First-principles data

Cd3ZnS2Te2 (Pmm2, orthorhombic) / Stillinger-Weber (force field) (remark: without LO-TO splitting) / highest optical phonon frequency at Γ 409 cm⁻¹
TeSe3O12 (P2, monoclinic) / GGA-PBEsol (remark: without LO-TO splitting) / highest optical phonon frequency at Γ 733 cm⁻¹
ordered CsCl0.25Br0.75 (Pm-3m, cubic), keeping the Fr4ClBr3 lattice / GGA-PBEsol (remark: without LO-TO splitting) / highest optical phonon frequency at Γ 68 cm⁻¹
Ca3Ag2 (Immm, orthorhombic) / GGA-PBEsol (remark: without LO-TO splitting) / highest optical phonon frequency at Γ 187 cm⁻¹
AgC2S2O6F6 (P-1) / r2SCAN+D3(BJ) / formation enthalpy -1.38 eV per atom
TiZn2Sb (I-4m2, tetragonal) / r²SCAN / ab-plane ρ × λ 14.75 10⁻¹⁶ Ω m² / ρλ product along [001] 20.55 10⁻¹⁶ Ω m²
Lu4CS3 (I4/mmm, tetragonal) / N12 / formation enthalpy -1.44 eV per atom
YSbO3 (R3m, rhombohedral), keeping the InSbO3 lattice / HSE / calculated direct gap Eg,dir 4.760 eV
Bi2Rh (C2/m, monoclinic) / GGA-PBEsol / atomic volume 23.6 Å3/atom [experimental value: Bi2Rh (P21/c): volume 24.14 Å³/atom (diffraction)]
SrAl2Si2O8 (P-3, trigonal) / r²SCAN / atomic volume 13.7 Å3/atom
Nb3Ga2 (P4/mbm, tetragonal) / HSE (remark: without LO-TO splitting) / highest optical phonon frequency at Γ 323 cm⁻¹
TiTa2VC2 (Pm, monoclinic) / PET-OMAD-S (machine-learned potential) / min. optical phonon freq. at Γ (imag. as negative) 133.8 cm⁻¹
BaAg2Zn (R-3m, rhombohedral) / rev-vdW-DF2 / atomic volume 25.9 Å3/atom
B20 PtAl (P213, cubic) / LDA / near-Fermi-level density of states (DOS, window half-width ≈ 0.2 eV) 0.221 states/eV per atom
ScInAl2N4 (P-4m2, tetragonal), -2.4% (100) biaxial strain / rSCAN / calculated direct gap Eg,dir 2.480 eV
ordered BaGa0.5Al0.5 (R3m, rhombohedral) / optB88-vdW / near-Fermi-level density of states (DOS, window half-width ≈ 0.2 eV) 0.601 states/eV per atom